BaAg2PbSSe3 in Cm (on the lattice of BaAg2GeSSe3) was studied in r2SCAN-L, where its density of electronic states g(E) within roughly 0.2 eV on either side of the Fermi level equals 0.578 states/eV per atom.
TiCo4Ni in F-43m was studied in rev-vdW-DF2, where its density of electronic states g(E) within roughly 0.2 eV on either side of the Fermi level equals 1.614 states/eV per atom, its spin polarization around the Fermi energy equals -69.70 % and its maximum local spin moment equals 1.300 μ_B.
tetragonal Al$_2$CuMo in P4/mmm, no. 123 was studied in PBEsol, where its density of electronic states g(E) within roughly 0.2 eV on either side of the Fermi level equals 0.665 states/eV per atom and its mean Fermi velocity ⟨v$_F$⟩ equals 3.156 10⁵ m/s.
Within SCAN, tetragonal SiTe$_2$ in I4/mcm, no. 140 (4.5 GPa) is found to have a density of electronic states g(E) within roughly 0.2 eV on either side of the Fermi level of 0.413 states/eV per atom.
Within r²SCAN, HfReIr2Co2Al2 in P-4m2 is found to have a density of electronic states g(E) within roughly 0.2 eV on either side of the Fermi level of 0.588 states/eV per atom, a spin polarization around the Fermi energy of 16.03 % and a maximum local spin moment of 0.992 μ_B.
rhombohedral Ir$_3$Ru$_3$V$_2$ in R-3m, no. 166 ([0001]–[11-20] shear strain: +3.6%) was studied in PBEsol, where its density of electronic states g(E) within roughly 0.2 eV on either side of the Fermi level equals 0.769 states/eV per atom, its total energy per atom referenced to zero strain equals 9.010 meV per atom and its σ$_{shear}$ equals 5.937 GPa.
Within MS-PBEl, orthorhombic WTi$_5$ in Amm2, no. 38 is found to have a density of electronic states g(E) within roughly 0.2 eV on either side of the Fermi level of 1.376 states/eV per atom.
tetragonal Tl$_2$PdIr$_2$FeTi$_2$ in P-4m2, no. 115 (in the unit cell of Ti$_2$FeIr$_2$PdAl$_2$) was studied in PBEsol+SOC, where its density of electronic states g(E) within roughly 0.2 eV on either side of the Fermi level equals 0.550 states/eV per atom, its maximum local spin moment equals 0.842 μ_B and its maximum magnitude of the site-projected orbital moment equals 0.005 μ_B.
Within PBEsol, CrAl3 in I4/mmm (remark: not the ground state) is found to have a density of electronic states g(E) within roughly 0.2 eV on either side of the Fermi level of 0.484 states/eV per atom, a spin polarization around the Fermi energy of 18.17 % and a maximum local spin moment of 2.114 μ_B.
Within PBEsol, cubic BiTe in Fm-3m, no. 225 is found to have a density of electronic states g(E) within roughly 0.2 eV on either side of the Fermi level of 0.730 states/eV per atom and a mean Fermi velocity ⟨v$_F$⟩ of 12.69 10⁵ m/s.
tetragonal MoV$_2$Ge$_2$ in P4/mbm, no. 127 ((110) in-plane biaxial strain of -1%) was studied in HSEsol, where its density of electronic states g(E) within roughly 0.2 eV on either side of the Fermi level equals 0.519 states/eV per atom, its total energy per atom referenced to zero strain equals 3.205 meV per atom and its mean in-plane stress σ$_∥$ (positive = tensile) equals -3.848 GPa.
Within rev-vdW-DF2, trigonal ZrVS$_2$Se$_2$ in P-3m1, no. 164 is found to have a density of electronic states g(E) within roughly 0.2 eV on either side of the Fermi level of 0.345 states/eV per atom, a spin polarization around the Fermi energy of 52.26 % and a maximum local spin moment of 1.093 μ_B.
tetragonal Pt$_6$TiHg in P4/mmm, no. 123 was studied in LAK, where its density of electronic states g(E) within roughly 0.2 eV on either side of the Fermi level equals 0.713 states/eV per atom.
Within optPBE-vdW, Rh2Cd3 in P-3m1 is found to have a density of electronic states g(E) within roughly 0.2 eV on either side of the Fermi level of 0.381 states/eV per atom.
rhombohedral FeCl$_2$ in R-3m, no. 166 was studied in rev-vdW-DF2, where its density of electronic states g(E) within roughly 0.2 eV on either side of the Fermi level equals 0.808 states/eV per atom, its mean Fermi velocity ⟨v$_F$⟩ equals 1.482 10⁵ m/s, its spin polarization around the Fermi energy equals -100 %, its VRH shear modulus G equals 14.22 GPa, its polycrystalline Young's modulus (Hill) equals 36.45 GPa and its elastic modulus C$_{11}$ equals 74.86 GPa.
Cu5Ag4 in I4/m was studied in r²SCAN, where its density of electronic states g(E) within roughly 0.2 eV on either side of the Fermi level equals 0.299 states/eV per atom.
Within PBEsol, hexagonal RuTiSi in P-62m, no. 189 is found to have a density of electronic states g(E) within roughly 0.2 eV on either side of the Fermi level of 0.647 states/eV per atom.
cubic IrFeTaTi in F-43m, no. 216 was studied in r²SCAN, where its density of electronic states g(E) within roughly 0.2 eV on either side of the Fermi level equals 0.616 states/eV per atom, its mean Fermi velocity ⟨v$_F$⟩ equals 3.497 10⁵ m/s, its spin polarization around the Fermi energy equals 46.23 %, its VRH shear modulus G equals 77.87 GPa, its polycrystalline Young's modulus (Hill) equals 209.2 GPa and its elastic modulus C$_{11}$ equals 314.7 GPa.
tetragonal CuPt$_4$Mn$_3$ in P4/mmm, no. 123 was studied in PBEsol (remark: not the ground state), where its density of electronic states g(E) within roughly 0.2 eV on either side of the Fermi level equals 0.776 states/eV per atom, its spin polarization around the Fermi energy equals 16.12 % and its maximum local spin moment equals 3.701 μ_B.
tetragonal GaNi$_2$Ti in P4/mmm, no. 123 was studied in optB86b-vdW, where its density of electronic states g(E) within roughly 0.2 eV on either side of the Fermi level equals 0.817 states/eV per atom and its mean Fermi velocity ⟨v$_F$⟩ equals 2.662 10⁵ m/s.
tetragonal GeSnC in I-4m2, no. 119 was studied in r²SCAN, where its density of electronic states g(E) within roughly 0.2 eV on either side of the Fermi level equals 0.269 states/eV per atom.
Within SCAN, hexagonal SnTi$_2$P in P6$_3$/mmc, no. 194 is found to have a density of electronic states g(E) within roughly 0.2 eV on either side of the Fermi level of 0.796 states/eV per atom.
hexagonal FeMnGe (uniaxial strain ∥ [1-100]: +1%) was studied in PBEsol, where its density of electronic states g(E) within roughly 0.2 eV on either side of the Fermi level equals 0.749 states/eV per atom, its spin polarization around the Fermi energy equals 1.05 %, its maximum local spin moment equals 2.210 μ_B, its total energy per atom referenced to zero strain equals 0.770 meV per atom and its stress along the uniaxial loading direction (positive for tension) equals 2.068 GPa.
In2Ga2AsSb3 in R-3m (-2.25% uniaxial strain along [0001]) was studied in r2SCAN+SOC (remark: doubtful), where its density of electronic states g(E) within roughly 0.2 eV on either side of the Fermi level equals 0.547 states/eV per atom.
tetragonal AlFe$_3$ in I4/mmm, no. 139 (FM spin arrangement) was studied in PBEsol, where its density of electronic states g(E) within roughly 0.2 eV on either side of the Fermi level equals 0.905 states/eV per atom, its spin polarization around the Fermi energy equals -40.95 % and its maximum local spin moment equals 2.312 μ_B. In the lab, AlFe3 (Fm-3m) shows an ordered moment of 1.5 μB (for Fe).
ZrAu4 in I4/m was studied in optB86b-vdW, where its density of electronic states g(E) within roughly 0.2 eV on either side of the Fermi level equals 0.389 states/eV per atom.
tetragonal In$_8$Au in I4/mmm, no. 139 was studied in PBEsol, where its density of electronic states g(E) within roughly 0.2 eV on either side of the Fermi level equals 0.434 states/eV per atom.
Sr2MgPd4Sb3 in P-4m2 (+3.6% biaxial strain in the (100) plane) was studied in v2-sregTM, where its density of electronic states g(E) within roughly 0.2 eV on either side of the Fermi level equals 0.460 states/eV per atom.
rhombohedral YLuAsSb in R3m, no. 160 (in the unit cell of LaYAsSb) was studied in PBEsol, where its density of electronic states g(E) within roughly 0.2 eV on either side of the Fermi level equals 0.147 states/eV per atom, its VRH shear modulus G equals 35.63 GPa, its polycrystalline Young's modulus (Hill) equals 84.38 GPa, its elastic modulus C$_{11}$ equals 87.71 GPa, its elastic modulus C$_{12}$ equals 19.29 GPa and its elastic modulus C$_{13}$ equals 24.75 GPa.
Within PBEsol+SOC, Hf2MnCo3 in R-3m is found to have a density of electronic states g(E) within roughly 0.2 eV on either side of the Fermi level of 1.144 states/eV per atom, a maximum local spin moment of 1.853 μ_B and a maximum magnitude of the site-projected orbital moment of 0.018 μ_B.
Within r²SCAN, orthorhombic Al$_5$IrNiCo$_2$Ru in Amm2, no. 38 (remark: doubtful: the cells may be in different spin or electronic states, so their differences needn't come from the stated change) is found to have a density of electronic states g(E) within roughly 0.2 eV on either side of the Fermi level of 0.285 states/eV per atom.
Within r²SCAN, hexagonal SnNiLa in P-62m, no. 189 is found to have a density of electronic states g(E) within roughly 0.2 eV on either side of the Fermi level of 0.311 states/eV per atom.